Formula  Space group  Case  experiment  Functional  Remark  Result
WSe2 (tungsten(IV) selenide)  -  free-standing 2D crystal  -  DFT-r2SCAN  -  average electron effective mass 0.34 m0
Bi3S6Sb  -  free-standing 2D crystal  -  DFT-PBEsol  -  avg. NN distance rNN 2.710 Å; height difference Δz between the highest and lowest atoms 6.575 Å; a-axis length 3.954 Å; lattice parameter b 6.872 Å; average S-site bond length (first coordination sphere) 2.819 Å
MoO4W  Cm  at 1 GPa  -  rev-vdW-DF2  -  volume 11.1 Å3/atom
CsNaMnF6  F-43m  -  -  DFT-PBEsol  doubtful  average electron effective mass 8.62 m0
Al2GaN3  Pm  -  Al2GaN3 (alloy, P63mc): band gap = 4.87 eV (film, optical transmittance and reflectance)  HSE06@PBE  -  calculated VBM–CBM gap 4.32 eV
HfS2Se2Sn  P3m1  +2% biaxial strain in the (0001) plane  -  rev-vdW-DF2  -  a-axis length 3.788 Å; lattice parameter c 11.97 Å; density 5.795 g/cm^3; avg. NN distance rNN 2.654 Å; shortest Se–neighbor distance in the first coordination shell 2.683 Å; distance from Se to its farthest first-shell neighbor 2.686 Å
HfS2 (hafnium(IV) sulfide)  -  free-standing 2D crystal  -  DFT (LDA)  -  electron affinity 5.41 eV
GePt4Si3  Cmc21  +1% biaxial strain in the (001) plane  -  AM05  -  density of electronic states g(E) within roughly 0.4 eV on either side of the Fermi level 0.263 states/eV per atom; energy difference ΔE with respect to the unstrained lattice 2.710 meV/atom; mean biaxial stress (tension positive) 2.809 GPa
ReRu3  P63/mmc  +0.75% biaxial strain in the (10-10) plane  -  revPBE  -  calculated VBM–CBM gap 0.00 eV
AuCl2Li  P3m1  -  -  PBE0  -  calculated VBM–CBM gap 2.89 eV
alpha-titanium(II) oxide  -  -1% biaxial strain in the (001) plane  unstrained TiO (C2/m): volume = 10.80 Å³/atom (diffraction)  GFN1-xTB (tight binding)  doubtful: it relaxed to a cell whose proportions differ from the given one's by over 8%  volume 10.7 Å3/atom
Hf2N5Ti2W  Imm2  -  -  DFT-PBE  -  volume 10.6 Å3/atom
C8Mo3Si5  P3m1  -0.75% biaxial strain in the (0001) plane  -  DFT-r2SCAN  -  strain perpendicular to the (0001) plane 0.372 %
Li6SiTe8W  P-42m  +0.8% biaxial strain in the (001) plane  -  DFT-PBE  -  strain perpendicular to the (001) plane -0.207 %
Cd2PbS3  Cc  Cc order  -  DFT (LDA)  -  calculated VBM–CBM gap 1.75 eV
zinc aluminate spinel  -  +1.5% uniaxial strain along [111]  -  revPBE+D3(BJ)  -  calculated VBM–CBM gap 4.10 eV